First-principles data

Li8SnO6 (R-3) was studied in PBE (remark: doubtful: it includes the strain energy of another functional's geometry), where its heat of formation equals -1.84 eV per atom.
Sr2ZrRuO6 (I4/m) (-1.5% biaxial strain in the (001) plane) was studied in r2SCAN, where its average volume per atom equals 12.8 Å³/atom.
Within LDA, SnC3Si (R3m) (at 8 GPa) is found to have a me* of 0.24 m_0.
CsAgMgSe2 (P-4m2) was studied in HSE06@PBE, where its calculated smallest valence-to-conduction band gap at the same k-point equals 1.430 eV.
Within LDA, Ta3Ge2Si (P-3m1) is found to have a density ρ of 11.70 g/cc, an average nearest-neighbor distance of 2.547 angstrom, a lattice constant a of 3.624 angstrom, a c of 8.936 angstrom and an average Ge-site bond length (6 nearest neighbors) of 2.600 angstrom.
Measurements on unstrained PbSe2O5 (P21/c) find a volume of 15.58 Å³/atom (295 K, diffraction). PbSe2O5 (P21/c) (-1% uniaxial strain along [010]) was studied in r2SCAN, where its average volume per atom equals 15.9 Å³/atom.
Sc2NbSbO8 (Cm) was studied in PBEsol, where its low-frequency dielectric constant equals 20.9.
Within rev-vdW-DF2, WTeO6 (Pmma) (remark: doubtful) is found to have a near-Fermi-level density of states (DOS, window half-width ≈ 0.4 eV) of 0.140 states/eV per atom.
Within PET-OMat-S (machine-learned potential), Rb2CuSbCl6 (P-3m1) (remark: without LO-TO splitting) is found to have a highest optical phonon frequency at Γ of 247 cm⁻¹.
Within PBE, Cu3Au-type Pd3Mn is found to have a Debye temperature (elastic) of 319.5 K.
When AlGaO3 (alloy, R-3c) is measured, the band gap is 6.45 eV (film, XPS energy-loss onset). Within HSE06@PBE, monoclinic AlGaO3 (C2/m) is found to have a calculated smallest valence-to-conduction band gap at the same k-point of 5.144 eV.
Within PBE, Ta2Nb2MoC5 (R-3m) (+3% biaxial strain in the (0001) plane) is found to have a near-Fermi-level density of states (DOS, window half-width ≈ 0.2 eV) of 0.453 states/eV per atom, a strain energy per atom of 33.98 meV atom⁻¹ and a mean in-plane stress σ∥ (positive = tensile) of 15.62 GPa.
A sheet of TlGaS2 (+1% biaxial strain in its plane) was studied in LDA (remark: doubtful), where its ionisation energy equals 6.74 eV.
Within PET-OMAD-S (machine-learned potential), NbSi7C8 (P3m1) is found to have a min. optical phonon freq. at Γ (imag. as negative) of 26.82 cm⁻¹.
Measurements on unstrained MgSiO3 (enstatite, Pbca) find a band gap of 8.8 eV (300 K, normal-incidence specular reflectance). akimotoite (MgSiO3) (R-3) (+3% biaxial strain in the (0001) plane) was studied in GLLB-SC, where its calculated smallest valence-to-conduction band gap at the same k-point equals 8.877 eV.
In3GaSb2As2 (P-4m2) was studied in PBEsol, where its average volume per atom equals 29.9 Å³/atom.